Compound	Symmetry	Theory	Volume [Å³/atom]	measured
Ba6ZnHf(BO3)6	R-3, #148	r²SCAN	13.7	-
Y4SiC2	Cmcm, #63	r2SCAN+rVV10	20.3	-
YGaI	P-3m1, #164	rev-vdW-DF2	28.5	-
perovskite calcium tin oxide	-	r²SCAN	12.4	volume 12.42 Å³/atom (diffraction)